Computed values

crystal, symmetry, functional, remark, result, measured
P5Pt3Sb, "P3, no. 143", HSE06, -, "computed smallest direct band-gap energy E_g,dir 1.39 eV; computed band-gap energy (incl. SOC) 1.16 eV; density 9.62 g/cm3; energy relative to the most stable decomposition products 84 meV per atom", -
ZnBeS2, I-42d, HSE06+D3, -, "computed smallest direct band-gap energy E_g,dir 4.04 eV; density 3.53 g/cm3; energy relative to the most stable decomposition products 13 meV per atom", -
Bi3Ga2IrO9, "P-3, no. 147", HSE06+D3, -, "computed smallest direct band-gap energy E_g,dir 1.87 eV; computed band-gap energy (incl. SOC) 1.68 eV; density 8.61 g/cm3; energy relative to the most stable decomposition products 120 meV per atom", -
Li2Mo3Se4, "R-3, no. 148", HSE06, -, "computed smallest direct band-gap energy E_g,dir 2.10 eV; computed band-gap energy (incl. SOC) 2.02 eV", -
cubic perovskite AlLaO3, -, HSE06, -, "computed smallest direct band-gap energy E_g,dir 5.02 eV", "AlLaO3 (R-3c): band gap = 5.6 eV (single crystal, optical measurement)"
double perovskite Ba2MgO6W, "Fm-3m, no. 225", HSE06, -, "computed smallest direct band-gap energy E_g,dir 4.39 eV", -
In2O4W, "P2_12_12_1, no. 19", HSE06, -, "computed smallest direct band-gap energy E_g,dir 2.76 eV", -
Cs2LaNdSe4, "P2/m, no. 10", HSE06, 4f levels left out, "computed smallest direct band-gap energy E_g,dir 2.73 eV; computed band-gap energy (incl. SOC) 2.58 eV", -
SbAs3Se6, P21/m, HSE06+D3, -, "computed smallest direct band-gap energy E_g,dir 1.05 eV; computed band-gap energy (incl. SOC) 0.91 eV; density 5.76 g/cm3; energy relative to the most stable decomposition products 23 meV per atom", -
AgS2, P21/c, HSE06, -, "computed smallest direct band-gap energy E_g,dir 1.90 eV; computed band-gap energy (incl. SOC) 1.70 eV", -
AcBaNO3Si, "Pnma, no. 62", HSE06, -, "computed smallest direct band-gap energy E_g,dir 4.19 eV", -
InSe2Tl, "I-42d, no. 122", HSE06, -, "computed smallest direct band-gap energy E_g,dir 2.65 eV", "InSe2Tl (TlSe type, I4/mcm): smallest direct gap = 1.36 eV (single crystal, forbidden direct transition, extrapolated to zero pressure, optical absorption)"
MgHfO3, R-3, HSE06+D3, -, "computed smallest direct band-gap energy E_g,dir 6.79 eV; density 7.44 g/cm3", -
GaH2O4Tl, "Cm, no. 8", HSE06, -, "computed smallest direct band-gap energy E_g,dir 2.69 eV", -
Ca3Cu2Al2O5S2, I4/mmm, HSE06, -, "computed smallest direct band-gap energy E_g,dir 3.18 eV", -
Ag2CdSiO4, Pc, HSE06, -, "computed smallest direct band-gap energy E_g,dir 1.88 eV; computed band-gap energy (incl. SOC) 1.71 eV", -